Calculated properties

r²SCAN gives the MoLa₂O₆ (101̄1) surface (P3̄) an E_surf of 0.69 J/m².

r²SCAN gives Mn₂₀Nb₃C₆ (Fm3̄m) a volume of 11.2 Å³ per atom.

DFT (HSE06) predicts that Mn4VO5 (I4/m) (start: HSE06) has an Eg (HSE06 starting point for G₀W₀) of 1.85 eV.

r²SCAN predicts that Mn₃Re₄Er₂B₆ (R3̄m) (remark: 4f moments left out) has a maximum on-site magnetic moment of 3.58 μ_B, a Js of 0.00 T, an abs((N_↑ − N_↓)/(N_↑ + N_↓)) at EF of 0.00 % and an energy gain of the FM state over the most stable alternative spin configuration of -30 meV per magnetic atom.

r²SCAN gives Fe2GeO5 (P21/c) a volume of 9.7 Å³ per atom.

r2SCAN+U gives Cr₂Y₂O₇ (I4₁/a) a bulk modulus K of 209 GPa.

r²SCAN predicts that OsBiO₄ (C2/c) has a volume of 12.7 Å³ per atom.

r2SCAN+rVV10 predicts that SnCa₂S₄ (P1̄) has a volume of 23.2 Å³ per atom.

r²SCAN gives AlMn₃LaN₄ (Pmm2) a crystallographic density Dx of 6.16 g/cc, a ΔE vs. competing phases of 120 meV atom⁻¹, a cohesive energy Ec of 4.96 eV/atom and a DOS at EF of 0.23 per eV per atom.

r²SCAN gives ZnO a crystallographic density Dx of 5.72 g/cc, a ΔE vs. competing phases of -971 meV atom⁻¹ and a cohesive energy Ec of 3.79 eV/atom. In experiments on it, the density is 5.7 g/cm³ (hexagonal, 293 K) and the cohesive energy is 174 kcal/mol.

r²SCAN predicts that MgIn2Ga (R3m) has a volume of 24.6 Å³ per atom.

the RPA on formation and cohesion (on r2SCAN's orbitals) predicts that Ti₂CO (R3̄m) has a RPA atomization energy per atom of 6.56 eV/atom.

r²SCAN predicts that Ir₅Fe₃B₂ (P4/mbm) has a crystallographic density Dx of 15.27 g/cc, a ΔE vs. competing phases of 22 meV atom⁻¹, a cohesive energy Ec of 6.41 eV/atom and a DOS at EF of 0.30 per eV per atom.

r²SCAN gives Mn2NiGa (Fm-3m) a G-modulus of 56 GPa and an elastic modulus (E) of 145 GPa.

r²SCAN predicts that SnNb₃Ti₄ (Im3̄m) has an E_form of -0.11 eV/atom.

r²SCAN predicts that ZrGaAuO₄ (P31m) has a crystallographic density Dx of 7.97 g/cc, a ΔE vs. competing phases of 103 meV atom⁻¹ and a cohesive energy Ec of 5.59 eV/atom.

r²SCAN predicts that Hf₂HgMg₃Li₄O₁₀ (C2) has a volume of 10.4 Å³ per atom.

r²SCAN predicts that VCr₂GaN₂ (Cmcm) has a magnetization M of 0.00 Bohr magnetons per atom.

r²SCAN predicts that the AlGa₄Cu₃V₁₂N₄ (111̄) surface (P1) has an E_surf of 2.59 J/m².

HSE06 predicts that Mn5O8 (C2/m) has a maximum on-site magnetic moment of 4.13 μ_B, a Js of 0.00 T and an energy gain of the FM state over the most stable alternative spin configuration of -17 meV per magnetic atom. Measurements on it find an ordered moment of 3.8 μB (for Mn, 9 K, neutron powder diffraction).

r²SCAN gives Sr2YO3 (Immm) a G-modulus of 52 GPa and an elastic modulus (E) of 130 GPa.

r2SCAN+U gives MoMn₂MgO₆ (P1) an E_form of -2.21 eV/atom.

r2SCAN+rVV10 gives BiMo₂O₁₀ (P2₁/m) a crystallographic density Dx of 5.10 g/cc, a ΔE vs. competing phases of 133 meV atom⁻¹ and a cohesive energy Ec of 4.76 eV/atom.

r²SCAN predicts that AlFe₂B₂ (Cmmm) has a volume of 9.1 Å³ per atom. Experiment gives AlFe2B2 (Cmmm) a volume of 9.28 Å³/atom (diffraction).